According to DFT (PBEsol), MoY2O2 [I4/mmm] (remark: not the ground state) has a formation energy per atom of -1.64 eV atom⁻¹.
According to SevenNet-l3i5 (machine-learned potential), ordered Au2Te0.5Se2.5 [I4/m] has a compression modulus of 51 GPa.
At the rMS-RPBEl level, CsLi2Bi [Pmmn] shows a mean atomic volume of 35.7 Å³ per atom.
At the DFT (PBEsol) level, Hf3CN2 [P-62m] shows a lowest zone-center optical phonon frequency (negative if imaginary) of 62.43 cm⁻¹.
According to rVV10, SiBiTe3 [R-3] has a formation energy per atom of -0.16 eV atom⁻¹.
At the hybrid DFT (HSE06) level, AlZnV4C2 [P-6m2] (in the V4AuAlC2 lattice) shows a calculated band-gap energy of 0.00 eV.
According to GAM, Sc2Se3 [C2/c] (remark: doubtful: it includes the strain energy of another functional's geometry) has a formation energy per atom of -1.18 eV atom⁻¹.
At the DFT (r2SCAN) level, AuTa [P4/nmm] shows a formation energy per atom of -0.11 eV atom⁻¹.
According to hybrid DFT (HSE06), AlPdCaSi2 [I-4m2] has an electronic density of states near the Fermi level (within about 0.2 eV) of 0.177 states/eV per atom.
At the rVV10 level, Zr4P2SeS3 [Pm] shows a compression modulus of 52 GPa.
At the DFT (r2SCAN) level, CuV3Ta2 [R-3m] shows a lowest zone-center optical phonon frequency (negative if imaginary) of 126.3 cm⁻¹.
At the DFT-LDA level, Al2NbNi [P4/mmm] shows a mean atomic volume of 13.9 Å³ per atom.
According to DFT (PBEsol), Cd5Be3Se4Te4 [R3m] (remark: doubtful: the gap is so narrow that the bands may be inverted) has a reciprocal of the direction-averaged inverse hole effective mass of 0.246 mₑ.
At the hybrid DFT (HSE06) level, ordered AgGa0.5Al0.5O2 [I-4] shows a mean atomic volume of 13.2 Å³ per atom.
At the DFT (PBEsol) level, RhF3 [R-3c] shows a mean atomic volume of 11.7 Å³ per atom. Experimentally, RhF3 (R-3c) has a volume of 11.64 Å³/atom (diffraction).
At the DFT (PBEsol) level, monoclinic Ga2S3 [Cc] (+1.2% biaxial strain in the (001) plane) shows a static dielectric constant κ of 10.4. As measured, unstrained Ga2S3 (γ, F-43m) has a static permittivity of 7.5 (298 K, infrared reflectivity).
According to DFT-LDA, GaMn [Cmcm] has a magnetization M of 1.26 Bohr magnetons per atom.
At the DFT-LDA level, Al3MnTiZrHf [P3m1] shows an electronic density of states near the Fermi level (within about 0.4 eV) of 0.826 states/eV per atom, a spin polarization P close to the Fermi level of 11.00 % and a maximum site-projected spin moment of 2.039 Bohr magnetons.
At the DFT (PBEsol) level, Cd2SnS2Se [P3m1] shows a formation energy per atom of -0.50 eV atom⁻¹.
According to mBJ, AlAsO4 [Cmmm] has a conduction-band effective mass of 0.38 mₑ.
According to hybrid DFT (HSE06), InAuI4 [I-4] (in the AgInI4 lattice) has a calculated smallest direct gap of 2.638 eV.
At the PBE0-1/3 level, Al2GaP2As [P3m1] (external pressure of 1.5 GPa) shows a calculated band-gap energy of 3.25 eV.
According to DFT (PBEsol), Ca2LiAsO [P4/mmm] has an elastic Debye temperature θD of 506.9 K.
According to MS0, Ag2CaGeS4 [I222] has a mean atomic volume of 22.6 Å³ per atom.